First-principles data

WC run on Mg4SiGeO8 (space group F-43m, #216) (remark: doubtful: it includes the strain energy of another functional's geometry) finished: formation energy = -2.64 eV/atom
hybrid DFT (HSE06) run on InGa4P2As3 (space group R3m), +1.2% biaxial strain in the (0001) plane finished: volume = 23.4 Å³/atom
DFT-PBEsol run on Zn5Hg2MgSe8 (space group P3m1, #156) finished: elastic constant C33 = 105.1 GPa, elastic constant C44 = 18.36 GPa, Poisson's ratio (Hill average) = 0.335, longitudinal speed of sound in a polycrystal = 3.821 km/s, transverse speed of sound in a polycrystal = 1.903 km/s, elastic Debye temperature = 219.4 K
DFT-PBEsol run on InSb (space group I4/m, #87) (remark: without LO-TO splitting) finished: highest zone-center phonon = 126 cm-1 [expt.: InSb (F-43m): highest zone-centre phonon 184.8 cm⁻¹]
BEEF-vdW run on AlZr (space group P4/mmm, #123) finished: formation energy = -0.45 eV/atom [expt.: AlZr (Cmcm): formation enthalpy -106 kJ/mol (Knudsen effusion)]
PBEsol+D3(BJ) run on Zn2Ba3O5 (space group Immm, #71) (remark: doubtful: the gap is so narrow that the bands may be inverted) finished: hole mass (harmonic mean over directions) = 1.720 m_e
r²SCAN+D3(BJ) run on Te2Se (space group P63mc) finished: calculated smallest direct gap = 0.666 eV
hybrid DFT (HSE06) run on cubic spinel Ge3N4 finished: calculated smallest direct gap = 3.491 eV
MS0 run on SrLaRu2Ge2 (space group P4mm) finished: density of states within about 0.2 eV of the Fermi level = 0.668 states/eV per atom
DFT-PBEsol run on PbAl3 (space group Pm-3m, #221) finished: volume = 20.7 Å³/atom
evGW0@r²SCAN run on hexagonal ZnSe, +1% biaxial strain in the (11-20) plane finished: calculated smallest direct gap = 2.696 eV [expt.: unstrained ZnSe (wurtzite, P63mc): band gap 2.8 eV]
PET-OMat-S (machine-learned potential) run on AlIrTa (space group Imma, #74) (remark: without LO-TO splitting) finished: highest zone-center phonon = 521 cm-1
DFT (LDA) run on Cu2GeS3 (space group Cmc21, #36) (remark: doubtful) finished: hole mass (harmonic mean over directions) = 0.280 m_e
DFT (LDA) run on MgHgSn2As2P2 (space group C2) finished: energy of mixing from MgHgSn2As4 and MgHgSn2P4 in the I-4 structure = 2.672 meV/atom
DFT-PBEsol run on KB2BiO6 (space group R-3) finished: volume = 13.5 Å³/atom
PET-OMat-S+D3(BJ) (machine-learned potential) run on In2ScYN4 (space group R-3m, #166) finished: elastic constant C44 = 75.07 GPa, Poisson's ratio (Hill average) = 0.274, longitudinal speed of sound in a polycrystal = 6.565 km/s, transverse speed of sound in a polycrystal = 3.665 km/s, elastic Debye temperature = 520.3 K